DFT results

Formula & Symmetry & System & Method & Remark & Highest-frequency Γ mode without LO–TO splitting [cm^-1] & observed \\
\hline
KYS$_2$ & R3m & - & GGA-PBEsol & without LO-TO splitting & 271 & - \\
SnSi$_5$C$_6$ & P-4m2 & - & GGA-PBEsol & without LO-TO splitting & 894 & - \\
NaAgAl$_2$S$_4$ & I-4 & - & HSE & without LO-TO splitting & 445 & - \\
Ba$_2$SrMgS$_4$ & P2/m & - & GGA-PBEsol & without LO-TO splitting & 265 & - \\
InGa$_2$N$_2$As & Imm2 & - & GGA-PBEsol & without LO-TO splitting & 526 & - \\
Nb$_6$Cr & C2/m & - & MACE-MPA-0 (machine-learned potential) & without LO-TO splitting & 225 & - \\
Ba$_2$SrAs$_2$ & P-3m1 & - & GGA-PBEsol & without LO-TO splitting & 144 & - \\
In$_4$GeS$_3$ & I4/mmm & uniaxial ε_[100] = +2%, ε$_⊥$ = 0 & r²SCAN & without LO-TO splitting & 210 & - \\
SrO$_3$ & Aea2 & sheared by +1.5% between the [100] and [010] axes & r²SCAN+D4 & without LO-TO splitting & 920 & - \\
NaAgLiSb & P6$_3$mc & biaxially strained by +1% in the (0001) plane, cell otherwise fixed & r²SCAN & without LO-TO splitting & 313 & - \\
Ti$_2$VC$_3$ & Immm & - & PET-OMat-S (machine-learned potential) & without LO-TO splitting & 671 & - \\
ordered Sn$_{0.125}$Ge$_{0.75}$Si$_{0.125}$ & I-4 & - & DFT-LDA & without LO-TO splitting & 376 & - \\
Be$_2$HgZnTe$_4$ & Pmm2 & - & N12 & without LO-TO splitting & 447 & - \\
AlBN$_2$ & Pm & uniaxial ε_[100] = +2%, ε$_⊥$ = 0 & r²SCAN+rVV10 & without LO-TO splitting & 1412 & - \\
Ba$_4$H$_4$IBr$_3$ & I4mm & - & GGA-PBEsol & without LO-TO splitting & 844 & - \\
Ba2RuZnO6 & Fm-3m & -1% uniaxial strain along [111] & CHGNet 0.3.0 (machine-learned potential) & not the ground state; without LO-TO splitting & 689 & - \\
Ruddlesden-Popper Ba$_2$ZrO$_4$ & - & -1.5% (001) biaxial strain & r²SCAN & without LO-TO splitting & 560 & - \\
cadmoselite (CdSe) & - & biaxially strained by +2% in the (10-10) plane, cell otherwise fixed & DFT-LDA & without LO-TO splitting & 178 & - \\
MnP-type NiSi & Pnma & - & GGA-PBEsol & without LO-TO splitting & 413 & NiSi (Pnma): highest zone-centre phonon 398 cm⁻¹ (film, Raman scattering at room temperature) \\
Cu3Au-type NbIr$_3$ & - & uniaxial ε_[111] = +3%, ε$_⊥$ = 0 & GGA-PBEsol & without LO-TO splitting & 175 & - \\
YbCo2 & Fd-3m & +1% biaxial strain in the (001) plane & GGA-PBEsol & without LO-TO splitting & 270 & - \\
CsRbK$_2$Cd$_4$As$_4$ & C2/m & uniaxial ε_[001] = +2.4%, ε$_⊥$ = 0 & GGA-PBEsol & without LO-TO splitting & 189 & - \\
Ba$_4$PO & P2/m & - & GGA-PBEsol & without LO-TO splitting & 244 & - \\
CuAuZnGeSe$_4$ & I-4 & - & GGA-PBEsol & without LO-TO splitting & 240 & - \\
Ba$_2$GeS$_4$ & P2$_1$/m & - & PET-OMat-S (machine-learned potential) & without LO-TO splitting & 385 & - \\
Rb$_4$HClBr$_2$ & P2/m & under uniaxial strain of -1% in the [001] direction & CHGNet 0.3.0+D3(BJ) (machine-learned potential) & without LO-TO splitting & 524 & - \\
CuZn$_2$GaTe$_4$ & I-42m & -1.6% (100) biaxial strain & r²SCAN & without LO-TO splitting & 205 & - \\
HfNiCuIn & F-43m & biaxially strained by -3% in the (001) plane, cell otherwise fixed & GGA-PBEsol & without LO-TO splitting & 210 & - \\
Ta$_5$MoN$_6$ & P-62m & - & GGA-PBEsol & without LO-TO splitting & 611 & - \\
KNaCu$_2$Br$_4$ & I222 & - & r²SCAN & without LO-TO splitting & 297 & - \\
LaFeGa$_5$ & P4/mmm & fixed ScFeGa$_5$ cell & PET-OMat-S (machine-learned potential) & without LO-TO splitting & 311 & - \\
AcAg$_2$BS$_4$ & I222 & under uniaxial strain of -3.6% in the [100] direction & r²SCAN & without LO-TO splitting & 627 & - \\